Simulation summary

C6H12N2Te4 [P-1] by HSE06+D3 => average volume per atom 13 A^3/atom
C16F8I2 [P2_1/c], 6 GPa by rVV10 => average volume per atom 12 A^3/atom; vs expt.: C16F8I2 (P21/c) at ambient pressure: volume = 15.33 Å³/atom (123 K, diffraction)